DFT results

crystal & symmetry & case & method & remark & result & experimental value \\
\hline
EuFe6Ga2Ge4 & P6/mmm & - & PBE+U & - & highest spin moment of any atom 6.720 μ_B & - \\
Na2V2B2O7 & P-31c & - & DFT-r2SCAN & - & highest spin moment of any atom 1.790 μ_B & - \\
YCr2Fe10 & Immm & - & DFT-PBE & - & highest spin moment of any atom 2.380 μ_B & - \\
AgCrMo2O8 & C2/c & - & PBE+U & - & highest spin moment of any atom 2.910 μ_B & - \\
Cu2ZnCrO4 & C222_1 & - & PBE+U & - & highest spin moment of any atom 2.160 μ_B & - \\
olivine-type MgMnGeO4 & - & - & PBE+U & - & highest spin moment of any atom 4.640 μ_B & - \\
BaMn2Bi2 & I4/mmm & - & DFT-PBEsol & - & highest spin moment of any atom 3.700 μ_B & ordered moment = 3.83 μB (ThCr2Si2-type, single crystal, for Mn, 4 K, single-crystal neutron diffraction) \\
Ni4SiPd3 & Pm & spins alternating (010) planes & DFT-PBEsol & doubtful & highest spin moment of any atom 0.000 μ_B; spin polarisation near the Fermi level -30.59 % & - \\
FeCoGeSi & P21 & +1% biaxial strain in the (001) plane & DFT-PBE & - & highest spin moment of any atom 0.793 μ_B; ΔE vs. the undeformed cell 2.261 meV atom⁻¹; direction-averaged in-plane stress σ_ip (positive for tension) 3.053 GPa & - \\
Sb2MnFeO6 & R3 & - & DFT-PBEsol & not the ground state & highest spin moment of any atom 3.475 μ_B & - \\
Li2MnF6 & P-3m1 & +2% biaxial strain in the (0001) plane & DFT-PBE & - & highest spin moment of any atom 2.868 μ_B & - \\
SrCo7O9 & P4/mmm & - & DFT-r2SCAN & - & highest spin moment of any atom 2.380 μ_B & - \\
Fe3GaO6 & R3 & +1% biaxial strain in the (0001) plane & DFT-PBE & - & highest spin moment of any atom 3.799 μ_B; ΔE vs. the undeformed cell 1.977 meV atom⁻¹; direction-averaged in-plane stress σ_ip (positive for tension) 3.355 GPa & - \\
Ba2SrMn2O7 & I4/mmm & - & DFT-r2SCAN & - & highest spin moment of any atom 2.870 μ_B & - \\
Ag3NiB2O6 & P2_1/c & - & DFT-r2SCAN & - & highest spin moment of any atom 1.740 μ_B & - \\
H4CoO2BrCl & Cm & - & MS2 & - & highest spin moment of any atom 2.672 μ_B & - \\
Ti2NbIr2Ni & Pmma & - & DFT-PBE & - & highest spin moment of any atom 0.000 μ_B & - \\
Rb4Fe3ZnF12 & R-3m & - & PBE+U & - & highest spin moment of any atom 3.780 μ_B & - \\
MnZnS2 & Cm & +2% biaxial strain in the (010) plane, other dimensions held & DFT-PBEsol & - & highest spin moment of any atom 4.057 μ_B; ΔE vs. the undeformed cell 7.151 meV atom⁻¹; direction-averaged in-plane stress σ_ip (positive for tension) 2.971 GPa & - \\
TiBrCl & Imma & - & DFT (LDA) & - & highest spin moment of any atom 1.851 μ_B & - \\
Co2Ti4Ge5 & Ibam & - & DFT-PBE & - & highest spin moment of any atom 0.000 μ_B & - \\
murashkoite (FeP) & - & +3.38% shear strain between [010] and [001] & DFT-PBE & - & highest spin moment of any atom 0.627 μ_B & unstrained FeP (Pnma): ordered moment = 0.37 μB (for Fe, 4.2 K, Fe II site) \\
NiTa2O6 & P-1 & +1% biaxial strain in the (001) plane & DFT-PBEsol & - & highest spin moment of any atom 1.515 μ_B; ΔE vs. the undeformed cell 1.296 meV atom⁻¹; direction-averaged in-plane stress σ_ip (positive for tension) 1.696 GPa & unstrained NiTa2O6 (P42/mnm): ordered moment = 1.6 μB (for Ni, 1.5 K, neutron powder diffraction) \\
TiCoAl2 & Fm-3m & at 4.5 GPa & DFT-PBEsol & doubtful & highest spin moment of any atom 0.582 μ_B & - \\
K2SrV2O7 & I4/mmm & - & PBE+U & - & highest spin moment of any atom 0.000 μ_B & - \\
Cr2Br5 & C2/c & - & HSE03 & - & highest spin moment of any atom 3.794 μ_B & - \\
MnTiO3-II & - & -3% biaxial strain in the (0001) plane & DFT-PBE & - & highest spin moment of any atom 4.140 μ_B; ΔE vs. the undeformed cell 18.74 meV atom⁻¹; direction-averaged in-plane stress σ_ip (positive for tension) -9.016 GPa & unstrained MnTiO3 (R3c): ordered moment = 3.9 μB (for Mn, 2 K, neutron diffraction) \\
CoOsO4 & C2/m & - & DFT-r2SCAN & - & highest spin moment of any atom 2.600 μ_B & - \\
SbInNi2O6 & R3 & +2% biaxial strain in the (0001) plane & DFT-PBE & - & highest spin moment of any atom 1.452 μ_B & SbInNi2O6 (R3): ordered moment = 1.89 μB (for Ni, at 1.7 K, by neutron diffraction, on a powder) \\
FeVO4 & Cmcm & +0.75% shear strain between [001] and [010] & DFT-PBE & not the ground state & highest spin moment of any atom 3.964 μ_B; ΔE vs. the undeformed cell 0.115 meV atom⁻¹; shear stress component 0.435 GPa & unstrained FeVO4 (P-1): ordered moment = 4.51 μB (for Fe, the largest of three sites, along the ellipse's major axis, at 2 K, by neutron diffraction) \\
LaBi2FeO6 & R3 & at 20 GPa & WC & - & highest spin moment of any atom 3.630 μ_B & - \\
FeTaO4 & F222 & - & DFT-PBEsol & - & highest spin moment of any atom 3.736 μ_B & FeTaO4 (P42/mnm): ordered moment = 2.96 μB (for Fe, 77 K) \\